First-principles data

Q: What does PBEsol give for CsK3Tl4O4 [P1]?
A: The computed band gap E<sub>g</sub> is 1.2 eV.

Q: What does PBE+D3(BJ) give for an isolated sheet of Ta<sub>2</sub>ZnS<sub>4</sub> [P-3m1] (2 monolayers)?
A: The computed band gap E<sub>g</sub> is 0.0 eV.

Q: What does LDA give for CdZn<sub>4</sub>Te<sub>5</sub>(11-20) [R3m] (t<sub>film</sub> = 8.7 Å)?
A: The computed band gap E<sub>g</sub> is 1.9 eV.

Task: estimate the LDA result for NbAsI [Cm].
Answer: computed band gap E<sub>g</sub> 0.0 eV

Q: What does PBE0@PBE give for the (100) surface of rutile GeO2 [P42/mnm] (8.9 Å film)?
A: The computed band gap E<sub>g</sub> is 4.8 eV.
Measurements on bulk GeO2 (rutile, P42/mnm) find a band gap of 4.68 eV.

Task: estimate the PBE0@PBE result for In<sub>2</sub>SeS(100) [Pmn2<sub>1</sub>] (t<sub>film</sub> = 8.2 Å).
Answer: computed band gap E<sub>g</sub> 2.8 eV

Q: What does vdW-DF-cx give for an isolated sheet of Bi<sub>2</sub>Pd [I4/mmm] (4 monolayers)?
A: The computed band gap E<sub>g</sub> is 0.0 eV.
In experiments on bulk Bi2Pd (β, I4/mmm), the band gap is 0 eV (a metal, no gap).

Q: What does HSEsol give for SrCd<sub>2</sub>As<sub>2</sub> [P-3m1]?
A: The computed band gap E<sub>g</sub> is 0.9 eV.

Q: What does r2SCAN give for wurtzite cadmium selenide?
A: The computed band gap E<sub>g</sub> is 1.1 eV.
When it is measured, the band gap is 1.74 eV (hexagonal).

Task: estimate the HSE03 result for Si2N2O [Cmc21].
Answer: computed band gap E<sub>g</sub> 6.2 eV

Q: What does PBE+D3(BJ) give for MgSnN<sub>2</sub> (magnesium tin nitride) [R3m]?
A: The computed band gap E<sub>g</sub> is 0.0 eV.
Experimentally, MgSnN2 (alloy, Fm-3m) has a band gap of 2.3 eV.

Q: What does WC give for K<sub>2</sub>PbSiTe<sub>4</sub>(010) [C2/m] (t<sub>film</sub> = 6.3 Å)?
A: The computed band gap E<sub>g</sub> is 0.2 eV.